Simulation summary

Task: estimate the r²SCAN+D3(BJ) result for CuSe2O5 (C2/c) (remark: not the ground state; doubtful).
Answer: net moment 0.12 μB/atom

Q: What does MACE-MPA-0 (machine-learned potential) give for rock-salt SnTe (Fm-3m) (at 6 GPa)?
A: The volume is 28.9 Å³/atom.
In experiments on SnTe (Fm-3m) at ambient pressure, the volume is 31.55 Å³/atom (diffraction).

Task: estimate the PBEsol result for Ru₂Rh (Cmcm) (ε_[100] = -1.6%, uniaxial).
Answer: computed band gap 0.00 eV

Task: estimate the MACE-MPA-0 (machine-learned potential) result for ordered Hf₀.₅Ti₀.₅S₂ (P4̄m2).
Answer: elastic constant C11 119.1 GPa, elastic constant C12 118.5 GPa, elastic constant C13 56.91 GPa, elastic constant C33 112.2 GPa and elastic constant C44 -192.3 GPa

Q: What does r2SCAN give for CsKMgS₂ (P4̄m2)?
A: The mean electron mass is 0.44 m_e.

Task: estimate the SevenNet-l3i5 (machine-learned potential) result for LaYAl₂Se₆ (R32).
Answer: energy of formation -1.23 eV/atom

Q: What does GW (G₀W₀@PBE) give for rock-salt caesium hydride?
A: The computed band gap is 4.20 eV.
In experiments on CsH (Fm-3m), the band gap is 4.4 eV (at zero pressure).

Q: What does PBE give for CaGaGeH (P3m1) (+2% biaxial strain in the (0001) plane)?
A: The lattice constant a is 4.238 Å, the lattice constant c is 4.737 Å, the density is 4.134 g/cm³, the shortest distance from Ca to its first shell of neighbours is 2.468 Å, the longest distance from Ca to its first shell of neighbours is 2.468 Å and the strain normal to the (0001) plane is -1.160 %.
Measurements on unstrained CaGaGeH (P3m1) find a = 4.151, c = 4.8 Å (diffraction).

Q: What does PBE give for MnCoSb₂As₂ (Pm)?
A: The density of states within about 0.2 eV of the Fermi level is 0.443 states/eV per atom, the spin polarisation near the Fermi level is -35.48 % and the largest spin moment on one atom is 2.290 μB.

Q: What does PET-OMat-S (machine-learned potential) give for BaCaNb₂O₆ (P4/mmm) ((110) in-plane biaxial strain of -0.75%)?
A: The volume is 13.7 Å³/atom.

Task: estimate the PBE result for NiZn₂Te₃ (Imm2).
Answer: density 5.783 g/cm³, mean distance to the nearest neighbour 2.555 Å, lattice constant a 4.263 Å, lattice constant b 12.94 Å, lattice constant c 5.957 Å and mean distance from the Ni site to its 4 nearest neighbours 2.499 Å

Q: What does r2SCAN give for ordered GaAs₀.₅Sb₀.₅ (P3m1) (same cell size and shape as In₂AsSb)?
A: The lowest optical phonon at the zone centre (negative if imaginary) is 57.63 cm⁻¹.

Q: What does PBE give for Cd₃Zn₃C₂Te₂ (Cmm2) ((001) in-plane biaxial strain of +1.2%)?
A: The lattice constant a is 7.321 Å, the lattice constant b is 8.426 Å, the lattice constant c is 6.832 Å, the density is 6.403 g/cm³, the mean distance to the nearest neighbour is 2.327 Å and the shortest distance from Te to its first shell of neighbours is 2.834 Å.

Task: estimate the PBEsol result for IrPt₃Si₄ (Pm).
Answer: lattice constant a 5.476 Å, lattice constant b 3.586 Å, lattice constant c 5.949 Å, density 12.64 g/cm³, mean distance to the nearest neighbour 2.407 Å and β of the conventional cell 90.33 °

Q: What does PBEsol give for AuCu2Cl3 (Cmc21)?
A: The mean electron mass is 0.49 m_e.

Task: estimate the LDA result for dicesium sodium yttrium hexachloride (P4/mmm) (ordered P4/mmm structure with 33% unlike-atom pairs).
Answer: energy relative to the Fm-3m order 78.61 meV/atom

Q: What does LAK give for AuZn (P6₃/mmc)?
A: The density of states within about 0.2 eV of the Fermi level is 0.239 states/eV per atom and the mean Fermi velocity is 11.02 10⁵ m/s.

Task: estimate the LAK result for HfCoGa5 (P4/mmm) (+1% biaxial strain in the (001) plane).
Answer: computed band gap 0.00 eV

Task: estimate the PBEsol result for Au₂PbPSb (Amm2) (ε_[010] = +2.4%, uniaxial).
Answer: lattice constant a 11.89 Å, lattice constant b 3.604 Å, lattice constant c 11.97 Å, density 9.761 g/cm³, mean distance to the nearest neighbour 2.487 Å and shortest distance from Sb to its first shell of neighbours 2.497 Å

Task: estimate the PBE result for IrNi₂Cu (Cmcm).
Answer: volume 12.1 Å³/atom

Q: What does PBEsol give for Ni3Zn3GaSb (Amm2) (at 4 GPa)?
A: The volume is 13.1 Å³/atom.

Q: What does r2SCAN give for SnPbGe₂P₂As₂ (Cm)?
A: The volume is 22.0 Å³/atom.

Q: What does PBE give for spinel HgAl₂Se₄?
A: The bulk modulus is 62 GPa.
In the lab, HgAl2Se4 (defect chalcopyrite, I-4) shows a bulk modulus of 66 GPa (second-order Birch-Murnaghan fit, high-pressure X-ray diffraction).

Q: What does PBEsol give for scandium orthoaluminate (C2/m) (same cell size and shape as ScGaO₃) (remark: doubtful)?
A: The hole mass (harmonic mean over directions) is 2.381 m_e.

Q: What does PBE give for Ga₃Al₃N₅P (P3m1)?
A: The density of states within about 0.4 eV of the Fermi level is 0.054 states/eV per atom.

Task: estimate the PBE result for MoReS2Se2 (P-6m2) (+1% biaxial strain in the (0001) plane).
Answer: density of states within about 0.2 eV of the Fermi level 0.561 states/eV per atom

Q: What does PBE+D3(BJ) give for Au (Fm-3m) (at 12 GPa)?
A: The density of states within about 0.2 eV of the Fermi level is 0.273 states/eV per atom and the mean Fermi velocity is 13.72 10⁵ m/s.

Q: What does PBEsol give for rock-salt niobium(III) nitride (under 9 GPa pressure)?
A: The volume is 10.2 Å³/atom.
As measured, NbN (Fm-3m) at ambient pressure has a volume of 10.47 Å³/atom (diffraction).

Q: What does PBE give for Si₂GeO₆ (C2) (ε_[100] = +0.75%, uniaxial) (remark: doubtful)?
A: The shortest distance from Ge to its first shell of neighbours is 1.753 Å and the longest distance from Ge to its first shell of neighbours is 1.754 Å.

Task: estimate the rSCAN result for ZrSiC₂ (R3m).
Answer: mean electron mass 0.51 m_e

Q: What does PET-MAD-S 1.6 (machine-learned potential) give for B5N2Sb3 (Imm2) (remark: without LO-TO splitting)?
A: The top optical phonon is 914 cm-1.

Task: estimate the WC result for LaBi2FeO6 (R3) (at 20 GPa).
Answer: net moment 0.50 μB/atom